Formula; Space group; Theory; Remark; Result; experiment
copper iron sulfide (CuFeS2); P-42m; r2SCAN; the magnetic order is undecided; "max. atomic moment 3.21 μB; magnetization 0.00 T"; CuFeS2 (chalcopyrite, I-42d): ordered moment = 3.9 μB (for Fe)
sodium manganese iron hydride NaMnFeH7; Imm2; PBE; -; "max. atomic moment 3.40 μB; magnetization 0.71 T; magnetic energy difference ΔE = E_other − EFM (lowest-energy other order) 3 meV per magnetic atom"; -
cubic LaCuO3; -; r2SCAN; -; "max. atomic moment 0.67 μB; magnetization 0.00 T; magnetic energy difference ΔE = E_other − EFM (lowest-energy other order) -52 meV per magnetic atom"; -
manganese iron silicide MnFeSi2; P2_1; r2SCAN; -; "max. atomic moment 1.99 μB; magnetization 0.81 T; magnitude of the spin polarization at the Fermi level 68 %"; -
CuCrF6; P-31c; r2SCAN+U; -; "max. atomic moment 2.19 μB; magnetization 0.14 T; magnetic energy difference ΔE = E_other − EFM (lowest-energy other order) -175 meV per magnetic atom"; -
magnesium iron oxide Mg4FeO5; R-3m; r2SCAN+U; the magnetic order is undecided; "max. atomic moment 3.49 μB; magnetization 0.49 T; magnetic energy difference ΔE = E_other − EFM (lowest-energy other order) 0.0 meV per magnetic atom"; -
V-Au-Ga compound VAu5Ga2; Pmc2_1; r2SCAN; -; "max. atomic moment 2.42 μB; magnetization 0.24 T; magnitude of the spin polarization at the Fermi level 8 %"; -
gadolinium beryllium oxide Gd2Be2O5; Cc; PBE; -; "max. atomic moment 6.81 μB; magnetization 0.00 T; magnetic energy difference ΔE = E_other − EFM (lowest-energy other order) -4 meV per magnetic atom"; -
Mn-Co compound MnCo; I4_1/amd; PBE; -; "max. atomic moment 2.25 μB; magnetization 0.00 T; magnitude of the spin polarization at the Fermi level 0.0 %; magnetic energy difference ΔE = E_other − EFM (lowest-energy other order) -196 meV per magnetic atom"; -
CsK2Fe3F12; Pmma; r2SCAN+U; -; "max. atomic moment 4.03 μB; magnetization 0.00 T; magnetic energy difference ΔE = E_other − EFM (lowest-energy other order) -95 meV per magnetic atom"; -
CsFe2TeSe2; Cmcm; r2SCAN+rVV10; -; "max. atomic moment 3.18 μB; magnetization 0.00 T; magnetic energy difference ΔE = E_other − EFM (lowest-energy other order) -432 meV per magnetic atom"; -
CuO; P42/mmc; r2SCAN; -; "max. atomic moment 0.58 μB; magnetization 0.00 T; magnetic energy difference ΔE = E_other − EFM (lowest-energy other order) -39 meV per magnetic atom"; CuO (monoclinic, C2/c): ordered moment = 0.6 μB (for Cu)
Co-Be compound CoBe3; P3m1; r2SCAN; -; "max. atomic moment 1.58 μB; magnetization 0.00 T; magnitude of the spin polarization at the Fermi level 0.0 %; magnetic energy difference ΔE = E_other − EFM (lowest-energy other order) -9 meV per magnetic atom"; -
cobalt manganese sulfide CoMnS2; P-4m2; r2SCAN; -; "max. atomic moment 4.07 μB; magnetization 0.30 T; magnetic energy difference ΔE = E_other − EFM (lowest-energy other order) -229 meV per magnetic atom"; -
scandium iron silicide ScFeSi; Pnma; r2SCAN; -; "max. atomic moment 2.43 μB; magnetization 0.00 T; magnitude of the spin polarization at the Fermi level 0.0 %; magnetic energy difference ΔE = E_other − EFM (lowest-energy other order) -38 meV per magnetic atom"; -
2H-cuprous ferrite; -; r2SCAN; -; "max. atomic moment 3.86 μB; magnetization 0.00 T; magnetic energy difference ΔE = E_other − EFM (lowest-energy other order) -36 meV per magnetic atom"; "CuFeO2 (delafossite, rhombohedral, R-3m): saturation moment per atom = 1.25 μB (powder, in a saturating field, 8 K, pulsed-field magnetization); CuFeO2 (R-3m): ordered moment = 4.4 μB (for Fe, by neutron diffraction)"